{"formula": "GdBiCuO4", "sg": "Cmcm", "xc": "DFT (r2SCAN)", "formation energy [eV/atom]": -1.96}
{"formula": "P5Te", "sg": "C2/m", "xc": "r²SCAN+rVV10", "formation energy [eV/atom]": 0.13}
{"formula": "Cu4TiO4", "sg": "Immm", "xc": "hybrid DFT (HSE06)", "formation energy [eV/atom]": -1.31}
{"formula": "Np2In5Ga", "sg": "Pbam", "xc": "DFT (r2SCAN)", "formation energy [eV/atom]": -0.41}
{"formula": "B28O41Cl2", "sg": "C2", "xc": "r²SCAN+rVV10", "formation energy [eV/atom]": -2.50}
{"formula": "Sn3As4", "sg": "P-43m", "xc": "r²SCAN+rVV10", "formation energy [eV/atom]": -0.07}
{"formula": "rutile HfO2", "sg": "P42/mnm", "xc": "DFT (PBE)", "formation energy [eV/atom]": -3.43, "measured": "HfO2 (hafnia): formation enthalpy = -1113 kJ/mol (298.15 K)"}
{"formula": "CsBa2CrTe4", "sg": "C2221", "xc": "DFT (r2SCAN)", "formation energy [eV/atom]": -1.29}
{"formula": "NiRhBi", "sg": "Pnma", "xc": "DFT (r2SCAN)", "formation energy [eV/atom]": 0.14}
{"formula": "anti-CdI2-type Ti2O", "sg": "P-3m1", "xc": "DFT (r2SCAN)", "formation energy [eV/atom]": -1.98}
{"formula": "CsTlSe", "sg": "C2/m", "xc": "r²SCAN+rVV10", "formation energy [eV/atom]": -0.94}
{"formula": "CmNiAl2", "sg": "Cmcm", "xc": "DFT (r2SCAN)", "formation energy [eV/atom]": -0.58}
{"formula": "alpha-calcium silicon nitride", "xc": "DFT (r2SCAN)", "formation energy [eV/atom]": -1.43}
{"formula": "Rb2Te", "sg": "P-3m1", "xc": "r²SCAN+rVV10", "formation energy [eV/atom]": -1.07}
{"formula": "La4NiMn3O12", "sg": "R-3", "xc": "r²SCAN+rVV10", "formation energy [eV/atom]": -3.00}
{"formula": "ferrous titanate", "sg": "P1", "xc": "r²SCAN+U", "formation energy [eV/atom]": -2.56, "measured": "FeTiO3 (trigonal, R-3): formation enthalpy = -1237.6 kJ/mol (298 K)"}
{"formula": "β-tetraphosphorus pentasulfide", "xc": "r²SCAN+D4", "formation energy [eV/atom]": -0.18, "measured": "P4S5 (P21): formation enthalpy = -72.8 kcal/mol (298 K)"}
{"formula": "RbPaSe3", "sg": "Pm-3m", "xc": "r²SCAN+rVV10", "formation energy [eV/atom]": -1.59}
{"formula": "caesium telluride", "sg": "P6_3/mmc", "xc": "r²SCAN+rVV10", "formation energy [eV/atom]": -1.25, "measured": "Cs2Te (Pnma): formation enthalpy = -363 kJ/mol (at 298.15 K, by solution calorimetry)"}
{"formula": "Ti3Co5Al3", "sg": "Imm2", "xc": "DFT (PBE)", "formation energy [eV/atom]": -0.56}
{"formula": "CePt2B2", "sg": "Fddd", "xc": "DFT (r2SCAN)", "formation energy [eV/atom]": -0.68}
{"formula": "LuGe", "sg": "Pnma", "xc": "DFT (r2SCAN)", "formation energy [eV/atom]": -0.87}
{"formula": "LuSF", "sg": "P6_3mc", "xc": "DFT (PBE)", "formation energy [eV/atom]": -2.89}
{"formula": "Ir2MnSn", "sg": "Fm-3m", "xc": "DFT (r2SCAN)", "formation energy [eV/atom]": -0.31}